Computed values

Ge₅Pb₄Sn in R3m | r2SCAN+rVV10 (remark: doubtful: it includes the strain energy of another functional's geometry) | formation energy per atom 0.23 eV/atom
Cl₆In₂LaRb in R3 | DFT (PBEsol) | formation energy per atom -1.69 eV/atom
B₆Cr₃Mo₂W in C2, on the lattice of Ta3Mo2WB6 | MACE-MPA-0 (machine-learned potential) (remark: without LO-TO splitting) | ω_max(Γ) 608 cm^-1
F₆FeTa in Fm-3m | PET-OMat-S (machine-learned potential) (remark: without LO-TO splitting) | ω_max(Γ) 650 cm^-1
Ba₂CCl₂N₂ in C2/m | DFT-LDA (remark: doubtful) | hole effective mass (harmonic mean over directions) 1.957 m₀
CoCu₄Ta in F-43m, on the lattice of TaIrCu4 | PET-OMat-S (machine-learned potential) (remark: without LO-TO splitting) | ω_max(Γ) 385 cm^-1
L12 Cu₃Pd in Pm-3m | mBEEF | formation energy per atom -0.12 eV/atom
In₅Ni₆Sn in R32, +0.75% shear strain between [0001] and [1-100] | rMS-RPBEl | density of electronic states g(E) within roughly 0.4 eV on either side of the Fermi level 0.524 states/eV per atom
Mg3ZnS4 in I-42m | r2SCAN meta-GGA | formation energy per atom -1.49 eV/atom
pyrite-type platinum diantimonide | mBEEF | atomic volume 22.2 Å3/atom [observed: volume 22.28 Å³/atom (diffraction)]
Al₃As₃Ga₂Sb₂ in Cm, -1% biaxial strain in the (001) plane | HSE06 hybrid DFT | calculated Eg^dir 1.722 eV | energy relative to the unstrained structure 2.011 meV atom⁻¹ | mean in-plane normal stress in the tension-positive convention -1.288 GPa
Al₃As₂Ga₂P₃ in R3m | vdW-DF-cx | calculated VBM–CBM gap 1.20 eV
CdLi₂Se₃SiTe in Cm | DFT-LDA (remark: doubtful: it includes the strain energy of another functional's geometry) | formation energy per atom -0.70 eV/atom
Ag₂Cl₆RbY in R-3 | HSE06 hybrid DFT | CBM effective mass 0.49 m₀
rhombohedral aluminum carbide, +2% uniaxial strain along [11-20] | GW (G0W0@HSE06) | calculated Eg^dir 2.975 eV
Fe₂In₃Ru in P4/mmm | SevenNet-l3i5 (machine-learned potential) (remark: without LO-TO splitting) | ω_max(Γ) 201 cm^-1